Calculated properties

TASK run on Cd₅ZnS₃Te₃ (space group Cm), substitutional gallium impurity at the cadmium site (site 2 of 5), 1 in every 15 substituted finished: calculated max. energy gap near E_F = 1.502 eV, calculated HOMO-LUMO gap = 0.000 eV
GW (G0W0 from r2SCAN) run on CdZn₄O₅ (space group Imm2) finished: calculated max. energy gap near E_F = 1.423 eV, calculated HOMO-LUMO gap = 1.423 eV
DD-RSH-CAM run on ScVO₄ (space group P2/c), neutral vanadium-site vacancy, cell size N_atoms = 48 (remark: doubtful) finished: calculated max. energy gap near E_F = 3.535 eV, calculated HOMO-LUMO gap = 3.535 eV, net spin magnetization integrated over the cell = 1 Bohr magnetons, largest on-site spin moment = 1.234 Bohr magnetons [expt.: undoped ScVO4 (I41/amd): optical gap 3.49 eV (77 K, lowest band of the luminescence excitation spectrum)]
DD-r2SCANH run on CaPdO₃ (space group Cmcm), neutral oxygen-site vacancy (4-fold site), cell size N_atoms = 30 finished: calculated max. energy gap near E_F = 0.879 eV, calculated HOMO-LUMO gap = 0.879 eV
DFT (r2SCAN) run on Ga₆AlAs₇ (space group C2), neutral fluorine interstitial, cell size N_atoms = 56 finished: calculated max. energy gap near E_F = 1.181 eV, calculated HOMO-LUMO gap = 0.000 eV
r2SCAN+rVV10 run on B1 PbSe finished: calculated max. energy gap near E_F = 0.564 eV, calculated HOMO-LUMO gap = 0.564 eV [expt.: band gap 0.28 eV (300 K)]
PBE0 run on Ba4PbSeI2 (space group P2/m), Cl substituting for I (site 1 of 2), 1 in 8 (remark: doubtful) finished: calculated max. energy gap near E_F = 0.846 eV, calculated HOMO-LUMO gap = 0.846 eV
GW (G0W0 from HSE06) run on Ag₃AsS₄ (space group Pmn2₁) (remark: doubtful) finished: calculated max. energy gap near E_F = 1.413 eV
hybrid DFT (HSE06) run on Ga₂AlSb₃ (space group Cmc2₁), substitutional tin impurity at the antimony site (next to 2 Al and 2 Ga), 1 in every 24 substituted finished: calculated max. energy gap near E_F = 0.891 eV, calculated HOMO-LUMO gap = 0.000 eV
HISS run on Na₂IrF₆ (space group P-31m) (remark: doubtful) finished: calculated max. energy gap near E_F = 3.272 eV
GAM run on AuOCl (space group R-3), neutral oxygen-site vacancy, cell size N_atoms = 36 finished: calculated max. energy gap near E_F = 0.618 eV, calculated HOMO-LUMO gap = 0.618 eV
DFT (PBEsol) run on Sn₃O₄ (space group Pbam), neutral oxygen-site vacancy (site 2 of 2), cell size N_atoms = 42 finished: calculated max. energy gap near E_F = 0.707 eV, calculated HOMO-LUMO gap = 0.707 eV [expt.: Sn3O4 (phase not stated): optical gap 2.62 eV (hydrothermally grown microspheres)]
PBE0 run on Rb₄AuICl₂ (space group P2/m) finished: calculated max. energy gap near E_F = 4.494 eV, calculated HOMO-LUMO gap = 4.494 eV
DFT-LDA run on CuHgSI (space group Pna2₁), neutral sulfur self-interstitial, cell size N_atoms = 32 finished: calculated max. energy gap near E_F = 0.509 eV, calculated HOMO-LUMO gap = 0.509 eV
r2SCAN50 run on Cs₂MnF₅ (space group P4/mmm), substitutional magnesium impurity at the manganese site, 1 in every 4 substituted (remark: not the ground state) finished: calculated max. energy gap near E_F = 7.910 eV, calculated HOMO-LUMO gap = 7.910 eV, net spin magnetization integrated over the cell = 11 Bohr magnetons, largest on-site spin moment = 3.516 Bohr magnetons
DD-r2SCANH run on InVO₄-I, substitutional copper impurity at the indium site (site 1 of 2), 1 in every 4 substituted (remark: doubtful) finished: calculated max. energy gap near E_F = 2.945 eV